Simulation summary

We ran r2SCAN meta-GGA on AlMn5Zr (No. 62) and found that its volume per atom is 15.0 Å³/atom.
When NaCuHf2Se5 (Cmcm) is calculated with r2SCAN meta-GGA, the volume per atom is 23.7 Å³/atom. In experiments on NaCuHf2Se5 (Cmcm), the volume is 23.10 Å³/atom (diffraction).
We ran r2SCAN meta-GGA on La3Ni2Sn7 (Cmmm) and found that its volume per atom is 24.8 Å³/atom.
When Sr4CeHfO8 (P2/m) is calculated with r2SCAN meta-GGA, the volume per atom is 15.6 Å³/atom.
When Sc2ErRb3S6 (No. 12) is calculated with r2SCAN+rVV10, the volume per atom is 24.8 Å³/atom.
When C14H8MnN8 (C2/c) is calculated with r2SCAN+rVV10, the volume per atom is 11.4 Å³/atom.
We ran r2SCAN meta-GGA on CuY3Si3 (No. 12) and found that its volume per atom is 20.1 Å³/atom.
When Tm2Te3 (thulium sesquitelluride) (No. 70) is calculated with r2SCAN+rVV10, the volume per atom is 33.0 Å³/atom.
We ran r2SCAN+rVV10 on K2Na2HgSb2 (R-3m) and found that its volume per atom is 39.0 Å³/atom.
When RhLiP4O12 (No. 15) is calculated with r2SCAN meta-GGA, the volume per atom is 11.6 Å³/atom.
We ran r2SCAN meta-GGA on Mo2ScB2 (No. 127) and found that its volume per atom is 11.9 Å³/atom.
When MnCaSb3 (No. 57) is calculated with r2SCAN meta-GGA, the volume per atom is 25.8 Å³/atom.
We ran r2SCAN meta-GGA on GaPd3Sb (No. 11) and found that its volume per atom is 17.5 Å³/atom.
We ran r2SCAN+rVV10 on LaBa3S4 (No. 65) and found that its volume per atom is 30.3 Å³/atom.
When NaAsI3 (C2/m) is calculated with r2SCAN+rVV10, the volume per atom is 39.2 Å³/atom.
When In3Pt2Zr3 (No. 189) is calculated with r2SCAN meta-GGA, the volume per atom is 20.6 Å³/atom.
When Pt2PdGe (Fmmm) is calculated with r2SCAN meta-GGA, the volume per atom is 15.1 Å³/atom.
We ran r2SCAN+rVV10 on CdTe (cadmium(II) telluride) (No. 62) and found that its volume per atom is 33.0 Å³/atom. When CdTe (F-43m) is measured, the volume is 34.01 Å³/atom (diffraction).
When SnLiNa2Br6 (No. 146) is calculated with r2SCAN+rVV10, the volume per atom is 29.1 Å³/atom.
We ran r2SCAN meta-GGA on Hf2N2S (No. 164) and found that its volume per atom is 14.2 Å³/atom.
When K2PuTiTe4 (P2/m) is calculated with r2SCAN+rVV10, the volume per atom is 33.6 Å³/atom.
When La2NiRh4Sn3 (P-4m2) is calculated with r2SCAN meta-GGA, the volume per atom is 20.7 Å³/atom.
When Zn5Pt4Sr2 (No. 69) is calculated with r2SCAN meta-GGA, the volume per atom is 19.5 Å³/atom.
We ran r2SCAN+rVV10 on Ag3RbBr6 (No. 1) and found that its volume per atom is 29.3 Å³/atom.
We ran r2SCAN+rVV10 on EuNaFr2I6 (No. 225) and found that its volume per atom is 45.9 Å³/atom.
When Rb3BAsP (No. 9) is calculated with r2SCAN+rVV10, the volume per atom is 32.9 Å³/atom.
When Ba5Si (C2/m) is calculated with r2SCAN meta-GGA, the volume per atom is 54.9 Å³/atom.
When BaRh (Pnma) is calculated with r2SCAN meta-GGA, the volume per atom is 30.1 Å³/atom.
We ran r2SCAN+U on NpAg3Rb4Br12 (No. 229) and found that its volume per atom is 34.1 Å³/atom.
When TiSb (titanium monoantimonide) (No. 198) is calculated with r2SCAN meta-GGA, the volume per atom is 19.6 Å³/atom. In experiments on TiSb (P63/mmc), the volume is 22.91 Å³/atom (diffraction).
We ran r2SCAN+rVV10 on ZrAgTlCl6 (No. 163) and found that its volume per atom is 29.2 Å³/atom.
When HfGeSe6 (No. 12) is calculated with r2SCAN+rVV10, the volume per atom is 24.7 Å³/atom.